Computed values

In experiments on SrFeO3 (Pm-3m), the ordered moment is 2.96 μB (for Fe, at 2 K, by neutron diffraction, on a single crystal). At the r2SCAN+rVV10 level, cubic strontium ferrate(IV) shows a density of states within about 0.4 eV of the Fermi energy of 0.163 states/eV per atom, a spin polarisation near the Fermi level of 11.41 % and a maximum local spin moment of 3.294 μB. At the DFT (PBEsol) level, a lead dopant on an indium site (Pb_In) (site 2 of 3) in orthorhombic Cu4In3Sn in Pmm2, No. 25 (substituted fraction x = 1/12) shows an energy of substitution of 0.31 eV. At the HISS level, a scandium dopant on an aluminum site (Sc_Al) (site 1 of 2) in D022 titanium trialuminide (substituted fraction x = 1/27) shows a density of states within about 0.4 eV of the Fermi energy of 0.373 states/eV per atom. At the DFT (r2SCAN) level, a neutral tantalum monovacancy (V_Ta) in tetragonal MgTaRh2 in I4/mmm, No. 139 (32 atoms/cell) shows a density of states within about 0.4 eV of the Fermi energy of 0.401 states/eV per atom.